First-principles data

crystal; symmetry; case; method; result; measured
MoSi2-type Cr₂Al; -; Lu-on-Cr substitution, site fraction 1/18; DFT-r2SCAN; "lattice parameter a 2.984 angstrom; c lattice constant 8.682 angstrom; mean distance between the dopant and its 4 nearest neighbours 2.564 angstrom; per-atom volume change ΔV/V_0 4.330 %"; -
SrRu2O6; P-31m; Fe substituting for Ru, 1 in 6; DFT-r2SCAN; "lattice parameter a 5.157 angstrom; c lattice constant 5.274 angstrom; mean distance between the dopant and its 6 nearest neighbours 1.845 angstrom; per-atom volume change ΔV/V_0 -0.799 %"; -
GeAs2Te4; R-3m; Mn substituting for Te (3-fold site), 1 in 16; r2SCAN+rVV10; "lattice parameter a 4.081 angstrom; c lattice constant 38.94 angstrom; mean distance between the dopant and its 3 nearest neighbours 2.754 angstrom; per-atom volume change ΔV/V_0 -3.950 %"; -
CaRu₂O₆; P-31m, trigonal; -; DFT-r2SCAN; "lattice parameter a 5.211 angstrom; c lattice constant 4.785 angstrom; density ρ 4.991 g cm⁻³; ⟨d_NN⟩ 1.980 angstrom; closest atom–atom distance 1.928 angstrom"; -
dicalcium cuprate; Immm, orthorhombic; Sr-on-Ca substitution, site fraction 1/10; DFT-r2SCAN; "lattice parameter a 3.276 angstrom; lattice constant b 3.800 angstrom; c lattice constant 12.15 angstrom; mean distance between the dopant and its 7 nearest neighbours 2.530 angstrom; per-atom volume change ΔV/V_0 1.719 %"; -
rhombohedral LaFeO3; R-3c; -; DFT-r2SCAN; "lattice parameter a 5.606 angstrom; c lattice constant 13.42 angstrom; density ρ 6.621 g cm⁻³; ⟨d_NN⟩ 2.086 angstrom; mean La–neighbor distance (9 nearest neighbors) 2.659 angstrom"; LaFeO3 (orthorhombic perovskite, Pbnm setting, Pnma): density = 6.656 g/cm³ (X-ray density)
VTa₂NbC₄; R-3m, rhombohedral; Mo-on-Nb substitution, site fraction 1/4; DFT-r2SCAN; "lattice parameter a 3.114 angstrom; c lattice constant 30.25 angstrom; mean distance between the dopant and its 6 nearest neighbours 2.231 angstrom; per-atom volume change ΔV/V_0 -0.520 %"; -
Ca7Mg2SN5; P1; close pair; DFT-HSE06; "lattice parameter a 7.643 angstrom; lattice constant b 8.187 angstrom; c lattice constant 9.817 angstrom; minimum distance between the two sulfur atoms 3.623 angstrom"; -
Al3BP3As; Pmm2; Se substituting for As, 1 in 4; DFT-r2SCAN; "lattice parameter a 3.717 angstrom; lattice constant b 7.519 angstrom; c lattice constant 5.318 angstrom; mean distance between the dopant and its 4 nearest neighbours 2.484 angstrom; per-atom volume change ΔV/V_0 -0.292 %"; -
YRuCo₂Ga₄; R-3m, rhombohedral; Sn-on-Ga substitution (13-fold site), site fraction 1/16; DFT-r2SCAN; "lattice parameter a 4.073 angstrom; c lattice constant 25.95 angstrom; mean distance between the dopant and its 13 nearest neighbours 2.768 angstrom; per-atom volume change ΔV/V_0 1.440 %"; -
Rb₂GeAs₂; Ibam, orthorhombic; Sb-on-As substitution, site fraction 1/12; DFT-HSE06; "lattice parameter a 7.398 angstrom; lattice constant b 14.03 angstrom; c lattice constant 6.671 angstrom; mean distance between the dopant and its 2 nearest neighbours 2.656 angstrom; per-atom volume change ΔV/V_0 1.679 %"; -
zirconium tetrafluoride; I4₁/amd, tetragonal; -; DFT-HSE06; "lattice parameter a 6.523 angstrom; c lattice constant 5.782 angstrom"; -
TaMoS₄; P-6m2, hexagonal; I-on-S substitution (next to 3 Mo), site fraction 1/16; r2SCAN+D3(BJ); "lattice parameter a 3.269 angstrom; mean distance between the dopant and its 3 nearest neighbours 2.754 angstrom; per-atom volume change ΔV/V_0 1.768 %"; -
In₄P₂AsSb; Cm, monoclinic; S-on-As substitution (site 2 of 2), site fraction 1/4; DFT-r2SCAN; "lattice parameter a 28.26 angstrom; lattice constant b 4.333 angstrom; c lattice constant 7.536 angstrom; mean distance between the dopant and its 4 nearest neighbours 2.694 angstrom; per-atom volume change ΔV/V_0 0.498 %"; -
BaVNiAs₂; I-4m2, tetragonal; Zn-on-Ni substitution, site fraction 1/5; DFT-r2SCAN; "lattice parameter a 4.033 angstrom; c lattice constant 13.27 angstrom; mean distance between the dopant and its 4 nearest neighbours 2.528 angstrom; per-atom volume change ΔV/V_0 1.671 %"; -
SrMgHg2Al2; C2/m; -; DFT-r2SCAN; "lattice parameter a 7.974 angstrom; lattice constant b 4.592 angstrom; c lattice constant 7.637 angstrom; density ρ 6.736 g cm⁻³; ⟨d_NN⟩ 2.855 angstrom; mean Sr–neighbor distance (14 nearest neighbors) 3.529 angstrom"; -
1T-niobium disulfide; -; Se-on-S substitution, Se doping level: 2.78%; r2SCAN+D3(BJ); "lattice parameter a 3.375 angstrom; c lattice constant 5.892 angstrom; mean distance between the dopant and its 3 nearest neighbours 2.644 angstrom; per-atom volume change ΔV/V_0 0.652 %"; -
barium zinc pyrophosphate; P-1, triclinic; -; DFT-r2SCAN; "lattice parameter a 5.310 angstrom; lattice constant b 7.363 angstrom; c lattice constant 7.595 angstrom"; -
TiSn₃S₄Se₄; Pm, monoclinic; -; r2SCAN+D3(BJ); "lattice parameter a 6.416 angstrom; lattice constant b 3.677 angstrom; c lattice constant 12.08 angstrom"; -
ZrPtNi₄; F-43m, cubic; -; DFT-r2SCAN; "lattice parameter a 6.725 angstrom; density ρ 11.38 g cm⁻³; ⟨d_NN⟩ 2.503 angstrom; mean Ni–neighbor distance (6 nearest neighbors) 2.378 angstrom"; -
ZnO2; Fm-3m; -; DFT-r2SCAN; "lattice parameter a 4.890 angstrom; density ρ 5.531 g cm⁻³; ⟨d_NN⟩ 2.117 angstrom; mean O–neighbor distance (4 nearest neighbors) 2.117 angstrom"; ZnO2 (Pa-3): density = 5.5 g/cm³
hafnium trisulfide; P2₁/m, monoclinic; Co-on-Hf substitution, site fraction 1/8; r2SCAN+rVV10; "lattice parameter a 5.078 angstrom; lattice constant b 3.599 angstrom; c lattice constant 9.013 angstrom; mean distance between the dopant and its 8 nearest neighbours 2.647 angstrom; per-atom volume change ΔV/V_0 -0.088 %"; -
SrCu2O2; I41/amd; -; DFT-HSE06; "lattice parameter a 5.498 angstrom; c lattice constant 9.834 angstrom; density ρ 5.513 g cm⁻³; ⟨d_NN⟩ 1.968 angstrom; mean Sr–neighbor distance (6 nearest neighbors) 2.651 angstrom"; a = 5.469, c = 9.826 Å (powder), density = 5.51 g/cm³ (single crystal, direct density measurement)
VW₄Si₃; I4/mcm, tetragonal; -; DFT-r2SCAN; "lattice parameter a 9.608 angstrom; c lattice constant 4.820 angstrom; density ρ 12.99 g cm⁻³; ⟨d_NN⟩ 2.506 angstrom; closest atom–atom distance 2.410 angstrom"; -